Within PET-OMAD-S (machine-learned potential), Cd4Sn3S7 (Imm2, orthorhombic) is found to have a lowest optical phonon frequency at Γ (imaginary shown as negative) of 34.48 cm⁻¹.
Within r²SCAN+D3(BJ), C7H3ClN2O2 (P-1) (remark: doubtful) is found to have a conduction-band effective mass of 8.07 m_0.
Within BEEF-vdW, Pb2CdSnS4 (P4mm, tetragonal) (+1.5% biaxial strain in the (001) plane, other dimensions held) is found to have a strain energy of 4.005 meV atom⁻¹ and a mean in-plane stress σ_∥ (positive = tensile) of 1.704 GPa.
Ca2LaBiO6 (R-3) was studied in DSH, where its calculated electronic band gap equals 4.80 eV.
Within BEEF-vdW, MnFe8Pd2Ni (Pmm2) (remark: doubtful) is found to have a calculated electronic band gap of 0.00 eV.
Within SevenNet-0 (machine-learned potential), Zr4NbC3N2 (R-3m, rhombohedral) (remark: without LO-TO splitting) is found to have a top zone-centre optical mode of 599 cm⁻¹.
W4Ta3ReSn4 (Amm2) was studied in PET-OMat-S (machine-learned potential), where its bulk modulus B equals 126 GPa.
Bi2O2Te (I4/mmm) (+2.4% biaxial strain in the (100) plane) was studied in PET-OMAD-S (machine-learned potential), where its strain energy equals 7.509 meV atom⁻¹ and its mean in-plane stress σ_∥ (positive = tensile) equals 2.394 GPa.
Within HSE06+D3, Zr2PtS6 (P-31m, trigonal) (+2% biaxial strain in the (0001) plane) is found to have a calculated electronic band gap of 2.07 eV.
Within PBEsol, Gd2Rh3Al (R-3m, rhombohedral) (at 2.5 GPa) is found to have a calculated electronic band gap of 0.00 eV.
ScTa6Nb2 (P-3m1, trigonal) (+2% uniaxial strain along [11-20]) was studied in PET-OMat-S (machine-learned potential), where its strain energy equals 2.355 meV atom⁻¹ and its uniaxial stress (+ tensile, − compressive) equals 2.025 GPa.
Within rVV10, NbWMoSe6 (Cm, monoclinic) (-2% biaxial strain in the (010) plane) is found to have a calculated electronic band gap of 0.00 eV.
Mg3S2Se (P-4m2, tetragonal) was studied in PBEsol, where its conduction-band effective mass equals 0.23 m_0.
Rb3Na3Cd6AsP5 (P31m) was studied in MS0, where its direction-averaged hole mass m_h (harmonic mean) equals 0.114 m_0.
Within r²SCAN+D3(BJ), C2H7ClN4O5 (P21/c, monoclinic) (at 4 GPa) is found to have a length of lattice vector a of 7.804 Å, a b-axis length of 8.873 Å, a c lattice constant of 9.245 Å, a theoretical density of 2.187 g/cm3, a mean distance to the closest neighbouring atom of 1.165 Å and a minimum first-shell distance around H of 1.007 Å.
Experiment gives NaNbS2 (P63/mmc) a volume of 17.81 Å³/atom (diffraction). NaNbS2 (P-6m2, hexagonal) was studied in r2SCAN, where its volume equals 18.0 Å³ per atom.
RbAu3S2 (C2/m, monoclinic) was studied in SCAN, where its calculated min. direct gap equals 1.679 eV.
Within r2SCAN, Zr2FeGaC (P4/mmm, tetragonal) (remark: not the ground state) is found to have a formation energy per atom of -0.52 eV atom⁻¹.
Tl6WO12 (R-3) was studied in PBE0-1/3, where its calculated min. direct gap equals 2.739 eV.
ordered In0.5Ga1.5NAs (P3m1, trigonal) was studied in PET-OMAD-S (machine-learned potential), where its polycrystalline shear modulus in the Voigt-Reuss-Hill approximation equals 38.41 GPa, its E_VRH equals 101.2 GPa, its c11 equals 139.7 GPa, its c12 equals 67.31 GPa, its c13 equals 59.42 GPa and its c33 equals 177.9 GPa.
Within PBEsol, LiTaO2 (P63/mmc, hexagonal) is found to have a Θ_D (elastic) of 538.2 K.
Zr3GeO8 (I-42m, tetragonal) (+1.6% uniaxial strain along [001], other dimensions held) was studied in r2SCAN, where its strain energy equals 2.554 meV atom⁻¹ and its uniaxial stress (+ tensile, − compressive) equals 5.073 GPa.
NaAg2AlF6 (Fm-3m, cubic) was studied in MS-B86bl, where its formation energy per atom equals -2.21 eV atom⁻¹.
ZnSnSSe (P63mc) was studied in GLLB-SC, where its direction-averaged hole mass m_h (harmonic mean) equals 0.641 m_0.
Rh3Al4 (R-3m) was studied in HSE06 (remark: doubtful: it includes the strain energy of another functional's geometry), where its formation energy per atom equals -1.13 eV atom⁻¹.
Within HSE06, LaTeSe2O (P4/nmm, tetragonal) (+1.5% biaxial strain in the (001) plane) is found to have a calculated electronic band gap of 0.00 eV.
Sn6SSeTe4 (Cm, monoclinic) (on the lattice of Zn6SSeTe4) was studied in LDA, where its average DOS within approximately ±0.4 eV of the Fermi level equals 0.367 states/eV per atom.
Within mBEEF, IrPt2AgAl4 (Pmmm, orthorhombic) (remark: doubtful: it includes the strain energy of another functional's geometry) is found to have a formation energy per atom of -0.85 eV atom⁻¹.
Within RPA@r²SCAN, MgSiCo2 (Fm-3m, cubic) is found to have a formation energy per atom of -0.19 eV atom⁻¹.
In2Si2S5O (Cm, monoclinic) was studied in r2SCAN, where its conduction-band effective mass equals 0.52 m_0.
LiIrS2 (P-3m1, trigonal) was studied in r2SCAN, where its formation energy per atom equals -0.91 eV atom⁻¹.
Within r²SCAN+D3(BJ), Nb3VSe8 (P-6m2, hexagonal) is found to have a volume of 21.8 Å³ per atom.